DFT results

| crystal | symmetry | functional | result | experimental value |
|---|---|---|---|---|
| WGe₂ | I4/mmm, tetragonal | r2SCAN meta-GGA | magnetic moment 0.00 μB/atom | - |
| UNi₂Ge₂ | I4/mmm, tetragonal | r2SCAN meta-GGA | volume 16.1 Å³/atom | volume = 15.96 Å³/atom (diffraction) |